DFT results

DFT (r2SCAN) run on Ge2Si (P42/ncm) finished: shear modulus = 51 GPa, Young's modulus = 125 GPa
DFT (r2SCAN) run on O2 Os1 (P42/mnm, #136) finished: shear modulus = 109 GPa, Young's modulus = 293 GPa
r²SCAN+U run on Cu2 Ni1 O2 (C2/c, #15) finished: shear modulus = 23 GPa, Young's modulus = 64 GPa
r²SCAN+rVV10 run on K2ZnI4 (P21) finished: shear modulus = 6 GPa, Young's modulus = 15 GPa
DFT (r2SCAN) run on KC8 (Fddd) finished: shear modulus = 78 GPa, Young's modulus = 190 GPa
DFT-PBEsol run on ZrSiSe (P4/nmm) finished: shear modulus = 81 GPa, Young's modulus = 197 GPa
r²SCAN+D4 run on Nb2CSe2 (P-3m1) finished: shear modulus = 46 GPa, Young's modulus = 112 GPa
DFT (r2SCAN) run on Ba1 Cd4 Mg2 (I4/mmm, #139) finished: shear modulus = 24 GPa, Young's modulus = 61 GPa
DFT (r2SCAN) run on Be1 C2 Sc2 (I4/mmm, #139) finished: shear modulus = 64 GPa, Young's modulus = 164 GPa
DFT (r2SCAN) run on As1 S1 Si1 (Pnma, #62) finished: shear modulus = 23 GPa, Young's modulus = 56 GPa
r²SCAN+rVV10 run on OsAsSe (P21/c) finished: shear modulus = 110 GPa, Young's modulus = 270 GPa
DFT (r2SCAN) run on γ-TeO2 (P212121, #19) finished: shear modulus = 29 GPa, Young's modulus = 65 GPa [experiment: TeO2 (P41212): Young's modulus 45 GPa; TeO2 (tetragonal, P41212): shear modulus 18.99 GPa (298 K, Hill average from single-crystal constants, ultrasonic pulse)]
DFT (r2SCAN) run on Mg2 O8 W3 (P213, #198) finished: shear modulus = 52 GPa, Young's modulus = 140 GPa
DFT (r2SCAN) run on I1 La1 Si1 (P-3m1, #164) finished: shear modulus = 8 GPa, Young's modulus = 21 GPa
r²SCAN+rVV10 run on As1 Ho3 S1 Se1 (C2/m, #12) finished: shear modulus = 57 GPa, Young's modulus = 141 GPa
DFT (r2SCAN) run on Heusler Ru2MnGe finished: shear modulus = 127 GPa, Young's modulus = 324 GPa
DFT (r2SCAN) run on Ca3GaN (Pm-3m) finished: shear modulus = 40 GPa, Young's modulus = 97 GPa
r²SCAN+rVV10 run on H6 N6 Os1 V2 (P63/mcm, #193) finished: shear modulus = 65 GPa, Young's modulus = 156 GPa
DFT (r2SCAN) run on tetragonal YOF (P4/nmm) finished: shear modulus = 57 GPa, Young's modulus = 150 GPa
DFT (r2SCAN) run on O6 Ru1 Ti1 Y1 (P21/c, #14) finished: shear modulus = 98 GPa, Young's modulus = 250 GPa
DFT-PBEsol run on Ge1 Nb1 Si3 Ta1 (P4mm, #99) finished: shear modulus = 138 GPa, Young's modulus = 330 GPa
DFT (r2SCAN) run on C15b MgCu4Sn finished: shear modulus = 65 GPa, Young's modulus = 164 GPa
r²SCAN+rVV10 run on Ag1 Pt2 Sn3 Th2 Tm1 (Amm2, #38) finished: shear modulus = 40 GPa, Young's modulus = 108 GPa
r²SCAN+rVV10 run on Cu1 Ga1 Hg2 Te4 (Pmn21, #31) finished: shear modulus = 19 GPa, Young's modulus = 49 GPa
r²SCAN+rVV10 run on K1 Te4 Y1 (P4/nbm, #125) finished: shear modulus = 20 GPa, Young's modulus = 50 GPa
DFT-PBEsol run on MnCoGe (Pnma) finished: shear modulus = 70 GPa, Young's modulus = 184 GPa
DFT (r2SCAN) run on La2 Nd2 O5 (C2/m, #12) finished: shear modulus = 45 GPa, Young's modulus = 119 GPa
DFT (r2SCAN) run on PbCdF6 (R-3) finished: shear modulus = 14 GPa, Young's modulus = 33 GPa
DFT (r2SCAN) run on Hf2TaPt6 (Cmcm) finished: shear modulus = 73 GPa, Young's modulus = 197 GPa
r²SCAN+rVV10 run on Nb2 Sb1 Te6 Ti1 (Fmm2, #42) finished: shear modulus = 68 GPa, Young's modulus = 164 GPa
r²SCAN+rVV10 run on Ba1 Ca6 Mg3 O24 Si6 Sn2 (P-3, #147) finished: shear modulus = 58 GPa, Young's modulus = 148 GPa
DFT-PBEsol run on Ho3NbO7 (P21/c) finished: shear modulus = 60 GPa, Young's modulus = 156 GPa [experiment: Ho3NbO7 (alloy, Fm-3m): Young's modulus 196.2 GPa (97.8% dense, ultrasonic pulse-echo)]